DFT results

compound  symmetry  system  theory  remark  highest-frequency Γ mode without LO–TO splitting [1/cm]  observed
hexagonal close-packed samarium  -  -  PET-OMat-S (machine-learned potential)  without LO-TO splitting  60  -
ordered Ga0.75Al0.25N  P3m1  uniaxial strain ε = -0.75% along [0001]  DFT-PBE  without LO-TO splitting  747  -
gadolinium scandate (GdScO3)  P3m1  -  SevenNet-0 (machine-learned potential)  without LO-TO splitting  559  GdScO3 (Pnma): highest zone-centre phonon = 669 cm⁻¹ (single crystal, polarized Raman scattering at room temperature)
ordered Ge1.5Si1.5N4  R3  -  DFT-PBE  without LO-TO splitting  882  -
gold(I) bromide (AuBr)  -  nanosheet  DFT-PBE  without LO-TO splitting  233  -
CsTlBr2  P-3m1  -  SCAN  without LO-TO splitting  94  -
HfVO4  P2_1  -  PET-OMat-S (machine-learned potential)  without LO-TO splitting  767  -
La2ZnZrO6  Fm-3m  -  MACE-MPA-0 (machine-learned potential)  without LO-TO splitting  792  -
Ti2Cd  I4/mmm  -  DFT-PBE  without LO-TO splitting  265  -
BiSbCl3I3  P3  -  MACE-MPA-0+D3(BJ) (machine-learned potential)  without LO-TO splitting  231  -
MoRhNi2  P3m1  -  SevenNet-0 (machine-learned potential)  without LO-TO splitting  250  -
ordered Cd0.5Zn0.5S  P3m1  -  PET-MAD-S 1.6 (machine-learned potential)  without LO-TO splitting  328  -
HgAs2O6  P-31m  -  PET-OMat-S (machine-learned potential)  without LO-TO splitting  690  -
AgAuHgSiSe4  I-4  -  PET-OMAD-S (machine-learned potential)  without LO-TO splitting  383  -
cadmoselite (cadmium selenide)  -  +1.6% biaxial strain parallel to (0001), zero out-of-plane strain  DFT-PBEsol  without LO-TO splitting  177  -
Zn6STe5  Cm  -  Stillinger-Weber (force field)  without LO-TO splitting  404  -
MgCd2SSe2  Imm2  -3.6% biaxial strain parallel to (001), zero out-of-plane strain  DFT-PBE  without LO-TO splitting  365  -
LuYOsCu  F-43m  -  PET-MAD-S 1.6 (machine-learned potential)  without LO-TO splitting  176  -
ZrNb2Mo3N6  P3m1  -  PET-OMAD-S (machine-learned potential)  without LO-TO splitting  599  -
MoTiN  Pmn2_1  -  PET-OMAD-S (machine-learned potential)  without LO-TO splitting  600  -
ordered AlAs0.5Sb0.5  R3m  -  DFT (LDA)  without LO-TO splitting  361  -
strontium hafnium selenide (SrHfSe3)  Pm-3m  -  DFT-PBE  without LO-TO splitting  212  -
half-Heusler ScAuSn  F-43m  -  RPBE  without LO-TO splitting  190  -
InGaAl2N4  P-42m  -  MACE-MPA-0+D3(BJ) (machine-learned potential)  without LO-TO splitting  686  -
strontiofluorite (strontium fluoride)  -  +1% isotropic strain within the (110) plane  DFT-r2SCAN  without LO-TO splitting  290  unstrained SrF2 (fluorite, Fm-3m): highest zone-centre phonon = 383 cm⁻¹ (300 K)
ordered Hf0.5Zr0.5S2  P-3m1  uniaxial ε_[1-100] = -2.4%, ε_⊥ = 0  PBE+D3(BJ)  without LO-TO splitting  355  -
MoSiC2  P3m1  +2% isotropic strain within the (10-10) plane  DFT-PBEsol  without LO-TO splitting  764  -
SnTi3C2Ge2  P3m1  -  PET-OMAD-S (machine-learned potential)  without LO-TO splitting  712  -
ordered Sr0.5Ca0.5TiO3  I-42m  -3.6% biaxial strain parallel to (001), zero out-of-plane strain  DFT-PBEsol  without LO-TO splitting  886  -
ordered Ge0.25Si0.75  P-4m2  +3% biaxial strain parallel to (100), zero out-of-plane strain  DFT-PBE  without LO-TO splitting  455  Ge0.25Si0.75 (diamond-type random alloy, Fd-3m): highest zone-centre phonon = 502 cm⁻¹ (film, 300 K, Raman scattering)
CsCl-type LiAg  -  uniaxial strain ε = +1% along [110]  vdW-DF-C09  without LO-TO splitting  373  -
half-Heusler TiPtGe  F-43m  -  RPBE  without LO-TO splitting  230  -